Computed values

- EuOH (space group R-3m): optPBE-vdW net magnetic moment 2.00 μB per atom
- Cs2CaI4 (space group I4/mmm), +1.6% biaxial strain in the (001) plane: HSE06 calculated band gap 4.72 eV
- orthorhombic YRuAl2 (space group Cmcm): PBEsol bulk modulus 97 GPa
- zinc-blende gallium nitride, uniaxial [111] strain of +1.5%: PBEsol volume 11.5 Å³ per atom [experimental value: unstrained GaN (P63mc): volume = 11.52 Å³/atom (diffraction)]
- trigonal CaLa2Se3 (space group P-3m1): HSE06 lowest optical phonon at the zone centre (negative if imaginary) 87.98 cm⁻¹
- orthorhombic Ni6SbAs (space group Cmmm): r2SCAN density 9.574 g/cm³, mean distance to the nearest neighbour 2.526 Å, lattice constant a 5.167 Å, lattice constant b 7.066 Å, lattice constant c 5.214 Å, mean distance from the As site to its 12 nearest neighbours 2.546 Å
- trigonal In2GaTe2Se (space group P-3m1), +1.5% (11-20) biaxial strain: PBEsol electron-phonon coupling constant λ 0.815, electrons' mean free path at 300 K 4.669 nm
- orthorhombic Rb4I3BrF4 (space group Amm2): PET-MAD-S 1.6 (machine-learned potential) bulk modulus 21 GPa